- RbN3 (P4/mmm): DFT (LDA) (remark: without LO-TO splitting) ω_max(Γ) 2175 cm⁻¹; vs experimental value: RbN3 (I4/mcm): highest zone-centre phonon = 2008 cm⁻¹ (infrared)
- TiHfCAs (P4/mmm): SevenNet-0 (machine-learned potential) (remark: without LO-TO splitting) ω_max(Γ) 415 cm⁻¹
- B3N2As (I-4m2), -1% uniaxial strain along [100]: DFT (PBEsol) (remark: without LO-TO splitting) ω_max(Γ) 997 cm⁻¹
- nickel monoaluminide (NiAl) (P-6m2), in the unit cell of AgAl: DFT (PBE) (remark: without LO-TO splitting) ω_max(Γ) 110 cm⁻¹
- AgCuS (Cmcm): DFT (PBEsol) (remark: without LO-TO splitting) ω_max(Γ) 313 cm⁻¹
- GaAlSb2 (P-4m2), +2.25% biaxial strain in the (001) plane: DFT (PBEsol) (remark: without LO-TO splitting) ω_max(Γ) 314 cm⁻¹
- Sr2ZnP2 (I4/mmm): PET-MAD-S 1.6 (machine-learned potential) (remark: without LO-TO splitting) ω_max(Γ) 416 cm⁻¹
- fluorite calcium difluoride: DFT (LDA) (remark: without LO-TO splitting) ω_max(Γ) 343 cm⁻¹; vs experimental value: highest zone-centre phonon = 320 cm⁻¹ (fluorite, Raman spectroscopy)
- CaCP2 (R-3m): DFT (LDA) (remark: without LO-TO splitting) ω_max(Γ) 1297 cm⁻¹
- TiTaNb2C4 (I-4m2): DFT (r2SCAN) (remark: without LO-TO splitting) ω_max(Γ) 649 cm⁻¹
- B2 YAu: PET-OMAD-S (machine-learned potential) (remark: without LO-TO splitting) ω_max(Γ) 106 cm⁻¹
- B1 lanthanum monotelluride, -4.5% (111) biaxial strain: DFT (LDA) (remark: without LO-TO splitting) ω_max(Γ) 172 cm⁻¹
- hexagonal zinc(II) sulfide, +1.5% (0001) biaxial strain: DFT (LDA) (remark: without LO-TO splitting) ω_max(Γ) 344 cm⁻¹; vs experimental value: unstrained ZnS (F-43m): highest zone-centre phonon = 277.5 cm⁻¹ (16 K, Raman scattering)
- NbRuSb (F-43m), in the unit cell of NbFeSb: DFT (PBEsol) (remark: without LO-TO splitting) ω_max(Γ) 290 cm⁻¹
- titanium mononitride (TiN), -3.6% [110] uniaxial strain: GFN1-xTB (tight binding) (remark: without LO-TO splitting) ω_max(Γ) 318 cm⁻¹
- BAlSb2 (P-4m2): DFT (PBEsol) (remark: without LO-TO splitting) ω_max(Γ) 518 cm⁻¹